monoclinic Ta2Zr2C3 (C2/m) by r2SCAN -> density 10.09 g/cm³, energy above competing phases 7 meV/atom, cohesive energy 8.03 eV/atom, states at Fermi level 0.29 per eV per atom
triclinic zinc iodide (ZnI2) (P1) by r2SCAN+rVV10 -> net magnetic moment 0.00 μB/atom
trigonal Zr2HfLi6N6 (P-31m) by r2SCAN -> volume 10.0 Å³/atom
(120)-oriented orthorhombic RuMo5V6 surface (Immm) by r2SCAN -> surface energy 3.20 J/m2
orthorhombic cadmium silicon arsenide (CdSiAs2) (Pna21) by r2SCAN -> calculated band gap 1.20 eV; vs experiment: CdSiAs2 (I-42d): band gap 1.55 eV
K2LiAg3Sb2S8 (P-4) by r2SCAN -> net magnetic moment 0.00 μB/atom
γ-Ca2SiO4 (Pnma) by HSE06 -> formation energy -3.17 eV/atom; vs experiment: formation enthalpy -2312.6 kJ/mol (γ, 298 K)
trigonal Ti3CN (P3112) by r2SCAN -> shear modulus 127 GPa, Young's modulus 314 GPa
CoZn3 (I4/mmm), (001) surface by r2SCAN+rVV10 -> work function 4.23 eV
tetragonal Bi4Gd2O9 (I4/m) by r2SCAN -> volume 18.7 Å³/atom
(01-12)-oriented rhombohedral SnCaF6 surface (R-3), against: CdTe by r2SCAN+rVV10 -> semilocal ionisation energy 10.66 eV, semilocal electron affinity 4.30 eV
(212)-oriented triclinic TiHf6N8 surface (P-1) by r2SCAN -> adsorption energy of whole H2 in r2SCAN -0.15 eV
Y3InSe5 (P2/m), (001) surface by r2SCAN+rVV10 -> ionization energy 7.17 eV
cubic Ba4SiN4 (P-43n) by r2SCAN+rVV10 -> shear modulus 15 GPa, Young's modulus 41 GPa
LiInSe2 (Pna21) by r2SCAN+rVV10 -> volume 26.0 Å³/atom
(010)-oriented orthorhombic Ni7O8 surface (Cmmm) by r2SCAN (remark: may be polar) -> surface energy 1.16 J/m2